Computed values

According to HSE06 hybrid DFT, Ag incorporated on the Ti sublattice (Ag_Ti) in columbite titania (1 in 8) has a computed maximum gap around the Fermi energy of 1.843 eV, a computed HOMO-LUMO energy gap ΔEHL of 1.046 eV, a total spin magnetic moment of the cell of 1 Bohr magnetons and a maximum local spin moment of 0.359 Bohr magnetons. In the lab, TiO2 (Pbcn) shows a band gap of 3.18 eV (powder, nanostructure, valence-loss EELS and UV-VIS diffuse reflectance).
According to OFR2, a neutral vacancy on the Zn sublattice (V_Zn) in LiZn2AlO4 (#121) (40-atom cell) has a computed maximum gap around the Fermi energy of 2.503 eV and a computed HOMO-LUMO energy gap ΔEHL of 0.000 eV.
According to r²SCAN0, N substituting for O (site 2 of 2) in Sc2VAlO6 (R3) (16.7% N) has a computed maximum gap around the Fermi energy of 4.592 eV, a computed HOMO-LUMO energy gap ΔEHL of 4.592 eV, a total spin magnetic moment of the cell of 1 Bohr magnetons and a maximum local spin moment of 0.848 Bohr magnetons.
According to rMGGAC, Cl incorporated on the O sublattice (Cl_O) (site 1 of 3) in BaGaTaO5 (#15) (1 in 20) has a computed maximum gap around the Fermi energy of 4.266 eV and a computed HOMO-LUMO energy gap ΔEHL of 0.000 eV.
At the DD-RSH-CAM level, ordered ZnSe0.125Te0.875 (#156) shows a computed maximum gap around the Fermi energy of 2.021 eV and a computed HOMO-LUMO energy gap ΔEHL of 2.021 eV.
According to DFT (PBEsol), Ba incorporated on the Ra sublattice (Ba_Ra) in RaSrHfSnO6 (#216) (1 in 4) has a computed maximum gap around the Fermi energy of 3.875 eV and a computed HOMO-LUMO energy gap ΔEHL of 3.875 eV.
According to r2SCAN meta-GGA, InGa3Al2As6 (#1) has a computed maximum gap around the Fermi energy of 0.856 eV and a computed HOMO-LUMO energy gap ΔEHL of 0.856 eV.
According to HSE06 hybrid DFT, a neutral vacancy on the La sublattice (V_La) in double perovskite La2CoPtO6 (40-atom cell) has a computed maximum gap around the Fermi energy of 1.028 eV, a computed HOMO-LUMO energy gap ΔEHL of 1.028 eV, a total spin magnetic moment of the cell of 15 Bohr magnetons and a maximum local spin moment of 3.090 Bohr magnetons.
At the HSE06 hybrid DFT level, neutral H in an interstitial position (H_i) in Li4NpO5 (#87) (30-atom cell) (remark: doubtful) shows a computed maximum gap around the Fermi energy of 2.192 eV.
According to B1WC, BaSe2S (#113) has a computed maximum gap around the Fermi energy of 2.029 eV and a computed HOMO-LUMO energy gap ΔEHL of 2.029 eV.
At the HSE06 hybrid DFT level, Na incorporated on the Li sublattice (Na_Li) (next to 4 Li and 4 Si) in Li2ZnSi (#216) (1 in 16) shows a computed maximum gap around the Fermi energy of 0.556 eV and a computed HOMO-LUMO energy gap ΔEHL of 0.556 eV.
According to HSE06 hybrid DFT, O incorporated on the F sublattice (O_F) in Rb2OsF2Br4 (#12) (1 in 8) has a computed maximum gap around the Fermi energy of 1.868 eV, a computed HOMO-LUMO energy gap ΔEHL of 1.868 eV, a total spin magnetic moment of the cell of 7 Bohr magnetons and a maximum local spin moment of 1.180 Bohr magnetons.
At the DD-RSH-CAM level, ordered HfSnS2.5Se1.5 (#156) shows a computed maximum gap around the Fermi energy of 1.514 eV and a computed HOMO-LUMO energy gap ΔEHL of 1.514 eV.
At the HSE06 hybrid DFT level, K2NaCoN6O12 (#202) shows a computed maximum gap around the Fermi energy of 4.423 eV and a computed HOMO-LUMO energy gap ΔEHL of 4.423 eV.
At the RS-DDH level, Hf substituting for Ti in K2CdTiO4 (I-4) (1 in 4) shows a computed maximum gap around the Fermi energy of 5.480 eV and a computed HOMO-LUMO energy gap ΔEHL of 5.480 eV.
At the DD-PBE0 level, H substituting for O (site 1 of 3) in SiO2 (Ama2) (1 in 32) (remark: doubtful) shows a computed maximum gap around the Fermi energy of 4.945 eV. Experiment gives undoped SiO2 (α-quartz, P3121) a band gap of 8.9 eV.
At the HSE06 hybrid DFT level, Br incorporated on the Se sublattice (Br_Se) in a sheet of nickel diselenide (NiSe2) (5.56% Br) shows a computed maximum gap around the Fermi energy of 0.305 eV, a computed HOMO-LUMO energy gap ΔEHL of 0.305 eV, a total spin magnetic moment of the cell of 1 Bohr magnetons and a maximum local spin moment of 0.858 Bohr magnetons.
At the HSE06 hybrid DFT level, Sc3AlO6 (#148) shows a computed maximum gap around the Fermi energy of 6.310 eV and a computed HOMO-LUMO energy gap ΔEHL of 6.310 eV.
At the HSE06 hybrid DFT level, neutral S on the Pb site (S_Pb) (site 2 of 2) in Mg2Pb3S5 (#12) (40-atom cell) shows a computed maximum gap around the Fermi energy of 1.152 eV and a computed HOMO-LUMO energy gap ΔEHL of 1.152 eV.
According to r2SCAN meta-GGA, Li substituting for Cu in chalcopyrite CuAlS2 (I-42d) (1 in 10) has a computed maximum gap around the Fermi energy of 2.318 eV and a computed HOMO-LUMO energy gap ΔEHL of 2.318 eV. When undoped CuAlS2 (chalcopyrite, I-42d) is measured, the band gap is 3.5 eV (direct).
According to DFT (PBEsol), Ga substituting for Si in GeSiN2O (Cc) (25% Ga) has a computed maximum gap around the Fermi energy of 3.291 eV and a computed HOMO-LUMO energy gap ΔEHL of 0.000 eV.
According to HSE06 hybrid DFT, CsBiO2 (#15) has a computed maximum gap around the Fermi energy of 3.429 eV and a computed HOMO-LUMO energy gap ΔEHL of 3.429 eV.
At the HISS+SOC level, Cs2PtSSe (#44) shows a computed maximum gap around the Fermi energy of 2.661 eV and a computed HOMO-LUMO energy gap ΔEHL of 2.661 eV.
According to HSE06 hybrid DFT, a neutral vacancy on the P sublattice (V_P) (site 1 of 3) in In5GaP6 (#5) (36-atom cell) (remark: doubtful: the moment doesn't fit the electron count, so bands are partly filled on this k-mesh) has a computed maximum gap around the Fermi energy of 0.621 eV, a computed HOMO-LUMO energy gap ΔEHL of 0.000 eV, a total spin magnetic moment of the cell of 0.750 Bohr magnetons and a maximum local spin moment of 0.055 Bohr magnetons.